PBEsol predicts that Y2Co3Al (R-3m) has a near-Fermi-level density of states (DOS, window half-width ≈ 0.2 eV) of 1.016 states/eV per atom. r2SCAN gives cubic intermetallic MgHfPd₂ (Fm3̄m, No. 225) (+3% (111) biaxial strain) a near-Fermi-level density of states (DOS, window half-width ≈ 0.2 eV) of 0.538 states/eV per atom, an average band velocity magnitude at EF of 6.401 10⁵ m/s, a strain energy per atom of 19.45 meV/atom and a mean in-plane stress σ∥ (positive = tensile) of 5.973 GPa. PBEsol predicts that tetragonal intermetallic In₃GaBi₄ (I4̄2m, No. 121) (with the lattice vectors of In₃GaSb₄) has a near-Fermi-level density of states (DOS, window half-width ≈ 0.2 eV) of 0.062 states/eV per atom. LDA (VWN) gives trigonal MnTe₂ (manganese telluride) (P3̄m1, No. 164) a near-Fermi-level density of states (DOS, window half-width ≈ 0.2 eV) of 0.679 states/eV per atom, an average band velocity magnitude at EF of 3.885 10⁵ m/s, a degree of spin polarisation around EF of 5.82 % and a largest local spin magnetic moment μ_spin of 3.247 μ_B. In the lab, MnTe2 (cubic, Pa-3) shows an ordered moment of 5 μB (for Mn, 4.2 K). HSE06 gives hexagonal intermetallic MgPdGa (P6̄m2, No. 187) a near-Fermi-level density of states (DOS, window half-width ≈ 0.2 eV) of 0.226 states/eV per atom and an average band velocity magnitude at EF of 11.09 10⁵ m/s. PBEsol gives hexagonal intermetallic Ni₂GaAl (P6₃/mmc, No. 194) a near-Fermi-level density of states (DOS, window half-width ≈ 0.2 eV) of 0.445 states/eV per atom. HSE06 gives rhombohedral Ta₃N₂ (tantalum nitride) (R3̄c, No. 167) a near-Fermi-level density of states (DOS, window half-width ≈ 0.2 eV) of 0.348 states/eV per atom. rSCAN predicts that cubic intermetallic MgHfPtZn (F4̄3m, No. 216) (-1.5% (001) biaxial strain) has a near-Fermi-level density of states (DOS, window half-width ≈ 0.2 eV) of 0.420 states/eV per atom and an average band velocity magnitude at EF of 4.500 10⁵ m/s. r2SCAN+SOC predicts that orthorhombic TaNb₂HfN₄ (tantalum niobium hafnium nitride) (Pmm2, No. 25) (with the lattice vectors of TaNb₂VN₄) has a near-Fermi-level density of states (DOS, window half-width ≈ 0.2 eV) of 0.347 states/eV per atom. N12 predicts that rhombohedral intermetallic Pd₂CuSn₄ (R3̄m, No. 166) has a near-Fermi-level density of states (DOS, window half-width ≈ 0.2 eV) of 0.371 states/eV per atom. optB88-vdW gives tetragonal intermetallic BaSn₃Pd (I4mm, No. 107) a near-Fermi-level density of states (DOS, window half-width ≈ 0.2 eV) of 0.371 states/eV per atom. PBEsol gives tetragonal intermetallic MgLa₂Y (P4mm, No. 99) (+0.8% (001) biaxial strain) a near-Fermi-level density of states (DOS, window half-width ≈ 0.2 eV) of 1.257 states/eV per atom, an average band velocity magnitude at EF of 2.851 10⁵ m/s, a strain energy per atom of 0.294 meV/atom and a mean in-plane stress σ∥ (positive = tensile) of 0.216 GPa. OFR2 predicts that rhombohedral Zr₃N₂ (zirconium nitride) (R3̄m, No. 166) has a near-Fermi-level density of states (DOS, window half-width ≈ 0.2 eV) of 0.478 states/eV per atom. OFR2 predicts that tetragonal intermetallic NiAu₃ (P4/mmm, No. 123) has a near-Fermi-level density of states (DOS, window half-width ≈ 0.2 eV) of 0.611 states/eV per atom and an average band velocity magnitude at EF of 4.314 10⁵ m/s. LDA predicts that Li2Cd2PBi (R3m) has a near-Fermi-level density of states (DOS, window half-width ≈ 0.2 eV) of 0.050 states/eV per atom. r2SCAN predicts that tetragonal MgPtSi (magnesium platinum silicide) (P4/nmm, No. 129) (with the lattice vectors of MgNiSi) has a near-Fermi-level density of states (DOS, window half-width ≈ 0.2 eV) of 0.356 states/eV per atom. AM05 gives cubic intermetallic CaYZn₄ (F4̄3m, No. 216) a near-Fermi-level density of states (DOS, window half-width ≈ 0.2 eV) of 0.433 states/eV per atom. PBEsol gives HfAg2 (P6/mmm) a near-Fermi-level density of states (DOS, window half-width ≈ 0.2 eV) of 0.595 states/eV per atom, an average band velocity magnitude at EF of 5.368 10⁵ m/s, an arithmetic mean of the Voigt and Reuss shear moduli of 48.84 GPa, a VRH-averaged elastic modulus E of 130.3 GPa, an elastic modulus C11 of 224.6 GPa and an elastic modulus C12 of 113.1 GPa. BEEF-vdW predicts that tetragonal intermetallic Sc₂HfCu (P4/mmm, No. 123) (-1% axial strain in the [001] direction) has a near-Fermi-level density of states (DOS, window half-width ≈ 0.2 eV) of 1.116 states/eV per atom, an average band velocity magnitude at EF of 2.555 10⁵ m/s, a strain energy per atom of 0.497 meV/atom and a stress along the uniaxial loading direction (positive for tension) of -0.749 GPa. HSE06 predicts that trigonal In₂GaTe₃ (indium gallium telluride) (P3̄m1, No. 164) (-1% (0001) biaxial strain) has a near-Fermi-level density of states (DOS, window half-width ≈ 0.2 eV) of 0.407 states/eV per atom. rev-vdW-DF2 predicts that L11 PtCu (R3̄m, No. 166) (P = 3 GPa) has a near-Fermi-level density of states (DOS, window half-width ≈ 0.2 eV) of 0.463 states/eV per atom and an average band velocity magnitude at EF of 6.955 10⁵ m/s. MS-PBEl gives monoclinic BaBiO₃ (C2/m, No. 12) a near-Fermi-level density of states (DOS, window half-width ≈ 0.2 eV) of 0.077 states/eV per atom. rVV10 predicts that MgYCo4 (F-43m) has a near-Fermi-level density of states (DOS, window half-width ≈ 0.2 eV) of 1.276 states/eV per atom, a degree of spin polarisation around EF of -73.12 % and a largest local spin magnetic moment μ_spin of 1.300 μ_B. Experimentally, MgYCo4 (F-43m) has an ordered moment of 1 μB (for Co, spontaneous magnetization per Co atom). LDA gives Heusler Co₂MnGa (Fm3̄m, No. 225) (-0.8% axial strain in the [110] direction) a near-Fermi-level density of states (DOS, window half-width ≈ 0.2 eV) of 0.583 states/eV per atom, an average band velocity magnitude at EF of 1.840 10⁵ m/s, a degree of spin polarisation around EF of 77.23 % and a largest local spin magnetic moment μ_spin of 2.573 μ_B. In the lab, unstrained Co2MnGa (L21, Fm-3m) shows an ordered moment of 3 μB (for Mn). AM05+U+SOC gives orthorhombic LaWO₄ (lanthanum tungsten oxide) (Cmmm, No. 65) (remark: doubtful: a missing or small moment may come from starting with too little spin, or none) a near-Fermi-level density of states (DOS, window half-width ≈ 0.2 eV) of 0.402 states/eV per atom. r2SCAN predicts that tetragonal intermetallic Y₃Ru₂In (P4/mmm, No. 123) (+2% (110) biaxial strain) has a near-Fermi-level density of states (DOS, window half-width ≈ 0.2 eV) of 0.509 states/eV per atom, a strain energy per atom of 6.604 meV/atom and a mean in-plane stress σ∥ (positive = tensile) of 2.293 GPa. PBEsol predicts that tetragonal intermetallic Sc₃MoRu₄ (P4/mmm, No. 123) has a near-Fermi-level density of states (DOS, window half-width ≈ 0.2 eV) of 0.517 states/eV per atom, an arithmetic mean of the Voigt and Reuss shear moduli of 80.48 GPa, a VRH-averaged elastic modulus E of 210.2 GPa, an elastic modulus C11 of 306.2 GPa, an elastic modulus C12 of 128.8 GPa and an elastic modulus C13 of 114.2 GPa. r2SCAN gives hexagonal ZrNbSiC (P6₃mc, No. 186) (with the lattice vectors of ZrNbAlC) a near-Fermi-level density of states (DOS, window half-width ≈ 0.2 eV) of 0.378 states/eV per atom. HSE06 gives orthorhombic W₂Ru₂CN (Imm2, No. 44) a near-Fermi-level density of states (DOS, window half-width ≈ 0.2 eV) of 0.454 states/eV per atom. r2SCAN gives monoclinic CaZnSi (calcium zinc silicide) (C2/m, No. 12) a near-Fermi-level density of states (DOS, window half-width ≈ 0.2 eV) of 0.246 states/eV per atom, a polarization-averaged intraband plasma energy of 2.811 eV and an orientationally averaged ρλ figure of merit of 33.04 10⁻¹⁶ Ω m². r2SCAN+D3(BJ) predicts that trigonal TiPtSe₃Te (P3m1, No. 156) (with the lattice vectors of HfPtSe₃Te) has a near-Fermi-level density of states (DOS, window half-width ≈ 0.2 eV) of 0.378 states/eV per atom. HISS gives orthorhombic V₂GeSi₃ (Amm2, No. 38) (with the lattice vectors of W₂GeSi₃) a near-Fermi-level density of states (DOS, window half-width ≈ 0.2 eV) of 0.331 states/eV per atom.